Computed values

- Cr₃SiO₈ (Pmmm, #47), ε = +2.4% along [001], all other strain components zero: PET-OMat-S (machine-learned potential) strain energy per atom 6.922 meV per atom, uniaxial stress σ (positive in tension) 9.377 GPa
- TiSnSe₄ (titanium tin selenide) (P3m1, #156), +2.25% [0001] uniaxial strain: r²SCAN+rVV10 volume per atom 25 Å³/atom
- Na4Li3Mn5O12 (C2/m): r²SCAN largest on-site spin moment 3.790 μ_B
- intermetallic WTi₂ (I4/mmm, #139), (001)-plane biaxial strain: +1.5%, cell clamped out of plane: EAM (force field) strain energy per atom 9.672 meV per atom, average in-plane stress (tensile positive) 5.912 GPa
- zinc-blende gallium antimonide (F4̄3m, #216), (001) biaxial strain, ε = +3%: GGA-PBE minimum optical phonon frequency ω_min at the Γ point (imaginary modes negative) 205.4 cm^-1
- CaCuV4O12 (P-1), +1.5% biaxial strain in the (001) plane, other dimensions held: GGA-PBE (remark: doubtful) electron effective mass 8.42 m_0
- KRu₄O₈ (potassium ruthenium oxide) (I4/m, #87): GGA-PBE lattice parameter a 9.940 Å, c 3.165 Å, mass per unit volume 6.069 g/cm^3, average distance from each atom to its closest neighbor 2.042 Å, shortest Ru–neighbor distance in the first coordination shell 1.935 Å, maximum first-shell Ru–neighbour separation r_max 2.060 Å [experimental value: a = 9.86, c = 3.135 Å (powder, X-ray diffraction)]
- Al₂NP (P3m1, #156), +4.5% shear, axes [0001] and [11̄00]: DFT-LDA strain energy per atom 4.423 meV per atom, tangential stress 2.107 GPa
- Fe2Co4InPb (R-3m): r²SCAN total magnetic moment per atom 1.4 μ_B/atom
- P (phosphorus) (Cmce, #64), (010) biaxial strain, ε = +0.5%: DFT-LDA minimum optical phonon frequency ω_min at the Γ point (imaginary modes negative) 76.36 cm^-1
- c-boron phosphide: r²SCAN+D3(BJ) volume per atom 12 Å³/atom [experimental value: volume 11.68 Å³/atom (diffraction)]
- Pt₂PdNiSi₄ (platinum palladium nickel silicide) (Pm, #6): r²SCAN (remark: doubtful: it includes the strain energy of another functional's geometry) E_f -0.6 eV per atom
- intermetallic BaZrIn₆ (P4/mmm, #123), +1% [001] uniaxial strain: revPBE electronic density of states near the Fermi level (within about 0.2 eV) 0.544 states/eV per atom, strain energy per atom 0.393 meV per atom, uniaxial stress σ (positive in tension) 0.486 GPa
- LaFeSb₃ (lanthanum iron antimonide) (Pbcm, #57): GGA-PBE total magnetic moment per atom 0.3 μ_B/atom
- Al3PAsSb (Imm2): GGA-PBEsol minimum optical phonon frequency ω_min at the Γ point (imaginary modes negative) 69.12 cm^-1
- LuTl3 (Pm-3m): PET-OMAD-S (machine-learned potential) E_f -0.2 eV per atom
- hexagonal H₂CdO₂: PBE+D2 (remark: doubtful: it includes the strain energy of another functional's geometry) E_f -1.1 eV per atom [experimental value: formation enthalpy -561 kJ/mol, or -1.16 eV/atom (hexagonal, 298 K)]
- Ti (titanium) (Im3̄m, #229), pressurized to 2 GPa: MACE-MPA-0 (machine-learned potential) volume per atom 17 Å³/atom [experimental value: Ti (Im-3m) at ambient pressure: volume 17.68 Å³/atom (298 K, diffraction)]
- Ga₃AlP₃As (R3m, #160), (0001) biaxial strain, ε = +1%: PET-OMAD-S+D3(BJ) (machine-learned potential) strain energy per atom 2.087 meV per atom, average in-plane stress (tensile positive) 1.658 GPa
- ScAlO₃ (scandium aluminate) (R3c, #161): GGA-PBE (remark: doubtful: it includes the strain energy of another functional's geometry) E_f -3.2 eV per atom
- AgAu2 (Immm): DFT-LDA minimum optical phonon frequency ω_min at the Γ point (imaginary modes negative) 74.98 cm^-1
- ZnSiAs₂ (zinc silicon arsenide) (R3m, #160): GGA-PBE volume per atom 23 Å³/atom
- WMoS4 (P-6m2), +2% uniaxial strain along [11-20]: PBE+D3(BJ) volume per atom 18 Å³/atom
- hexagonal copper(II) selenide: PET-OMat-S (machine-learned potential) (remark: doubtful: it includes the strain energy of another functional's geometry) E_f -0.1 eV per atom [experimental value: formation enthalpy -39.5 kJ/mol, or -0.2047 eV/atom (α, 298 K)]
- TlInAsCl (Fmmm): GGA-PBE mass per unit volume 5.989 g/cm^3, average distance from each atom to its closest neighbor 2.847 Å, lattice parameter a 7.089 Å, cell parameter along the b axis 10.99 Å, c 12.23 Å, average Cl-site bond length (2 nearest neighbors) 2.671 Å
- SrAg2Zn2 (I4/mmm): revPBE (remark: doubtful: it relaxed to a cell whose proportions differ from the given one's by over 8%) E_f -0.2 eV per atom
- HfZr₂N₃ (hafnium zirconium nitride) (P3̄m1, #164), +0.5% [112̄0] uniaxial strain: GGA-PBE electronic density of states near the Fermi level (within about 0.4 eV) 0.268 states/eV per atom, strain energy per atom 0.380 meV per atom, uniaxial stress σ (positive in tension) 2.122 GPa
- CuGa2SnN4 (P-6m2): PET-MAD-S 1.6 (machine-learned potential) minimum optical phonon frequency ω_min at the Γ point (imaginary modes negative) 42.05 cm^-1
- Gd₃InO₆ (gadolinium indium oxide) (R3̄, #148): PBE+U E_f -3.4 eV per atom
- Mn3Co3Sn2 (P-4m2), -0.8% biaxial strain in the (001) plane: rSCAN total magnetic moment per atom 1.9 μ_B/atom
- LuBiSc2O6 (P4/mmm): MACE-MPA-0 (machine-learned potential) volume per atom 13 Å³/atom
- TaNb₃N₄ (tantalum niobium nitride) (Cmmm, #65): GGA-PBE volume per atom 11 Å³/atom